Compound & Symmetry & System & experimental value & Method & Remark & Result \\
\hline
NiAg$_{5}$In$_{4}$ & C2/m, no. 12 & - & - & HSEsol & - & volume per atom 19.9 Å³ per atom \\
Cs$_{2}$LiCrBr$_{6}$ & P-3m1, no. 164 & ↑↑↓ spin order & - & GW (G0W0@r2SCAN) & - & computed E$_{g}$ 4.35 eV \\
C$_{16}$H$_{11}$ClO & P1, no. 1 & -1% equibiaxial strain in (001) & unstrained C16H11ClO (P1): volume 10.22 Å³/atom (100 K, diffraction) & r2SCAN+D3(BJ) & - & volume per atom 9.8 Å³ per atom \\
Li$_{2}$Al & Immm, no. 71 & - & - & OFR2 & - & electronic density of states near the Fermi level (within about 0.4 eV) 0.275 states/eV per atom \\
LaPtAlGe & Cmcm, no. 63 & - & - & PBEsol & - & lattice parameter along the a axis 4.299 Å; b 17.87 Å; c-axis length 4.304 Å; calculated density 8.710 g/cm3; average nearest-neighbor distance ⟨d$_{NN}$⟩ 2.669 Å \\
rock salt lutetium monobismuthide & - & uniaxially strained by -1.5% along [001] & - & PET-OMAD-S (machine-learned potential) & - & lowest optical phonon frequency at Γ (imaginary shown as negative) 94.24 1/cm \\
SrCaSnP2 & Cmc21 & - & - & r2SCAN & - & formation energy per atom -0.95 eV per atom \\
CuCAsS & R3m, no. 160 & - & - & AM05 & - & lowest optical phonon frequency at Γ (imaginary shown as negative) -57.02 1/cm \\
ZnCuSi$_{2}$O$_{6}$ & R3, no. 146 & - & - & rMS-RPBEl & - & net spin moment 0.10 μB per atom \\
N-Nb2O5 & C2/m & +1.5% biaxial strain in the (100) plane & unstrained Nb2O5 (orthorhombic, Pbam): band gap 3.5 eV & HSE06 & - & computed minimum vertical band gap 3.530 eV; hole conductivity effective mass (directional harmonic mean) 9.110 mₑ; ΔE vs. the undeformed cell 5.292 meV atom⁻¹; average in-plane stress (σ$_{xx}$ + σ$_{yy}$)/2 (tensile > 0) 4.023 GPa \\
CrIBr$_{2}$ & C2, no. 5 & collinear AFM, moments changing sign from one (100) plane to the next & - & r2SCAN+rVV10 & - & net spin moment 0.00 μB per atom \\
CrPd$_{6}$Zn & P4/mmm, no. 123 & ↑↑↓ spin order & - & BEEF-vdW & doubtful & E − E(FM start) -38.65 meV per Cr atom \\